compound & space group & case & theory & remark & theoretical band gap [eV] & measured \\
\hline
SnGe$_{2}$O$_{6}$ & No. 21 & - & r2SCAN & - & 3.23 & - \\
magnesium cadmium zinc oxide MgCdZn$_{2}$O$_{4}$ & No. 160 & +2.25% (11$\bar{2}$0) biaxial strain & SCAN & - & 0.78 & - \\
Pt$_{4}$S$_{4}$SeTe$_{3}$ & No. 160 & - & PBE & - & 0.62 & - \\
MoTiSe$_{3}$Te & No. 11 & +1% axial strain in the [100] direction & LDA & - & 0.00 & - \\
indium telluride InTe & No. 160 & - & PBE+D3 & doubtful: the gap is so narrow that the bands may be crossed or inverted & 0.12 & InTe (tetragonal TlSe-type, I4/mcm): band gap 0.4 eV (77 K, scanning tunnelling spectroscopy) \\
Ta-W-Mo compound TaW$_{6}$Mo & No. 10 & -2% (001) biaxial strain & r2SCAN & - & 0.00 & - \\
yttrium scandium oxide YScO$_{3}$ & No. 161 & - & r2SCAN & - & 5.21 & YScO3 (amorphous): band gap 6.0 eV (film) \\
GeSe & - & 2D sheet, both in-plane lattice constants changed by -0.8% & PBE & - & 0.80 & - \\